DFT results

Au3Sn5P6 (gold tin phosphide) (space group I-43m), temperature: 600, bands: hse06, carriers: holes, doping: 19 by r2SCAN's bands fitted to HSE06's (with spin-orbit coupling) -> input bandgap (HSE06+SOC) 0.83 eV
KNbO2 (space group P63/mmc) by HSE06 -> magnetization M 0.00 Bohr magnetons per atom
Sr3PbS4 (strontium lead sulfide) (space group I4/mmm) by r2SCAN+rVV10 -> formation energy from the elements -2.04 eV atom⁻¹
CaDyN2NbO4Ti (space group Pc) by r2SCAN -> volume 11.8 Å³ per atom
Li3Ba2AgTe4 (space group Pmc21) by r2SCAN -> volume 29.7 Å³ per atom
TaNb3C4 (tantalum niobium carbide) (space group Pm-3m) by r2SCAN -> bulk modulus B0 320 GPa
CsB2PO6 (space group Pna21) by HSE06 -> calculated bandgap 6.99 eV
η′-Cu6Sn5 by r2SCAN -> volume 17.7 Å³ per atom; vs experimental value: volume 17.78 Å³/atom (diffraction)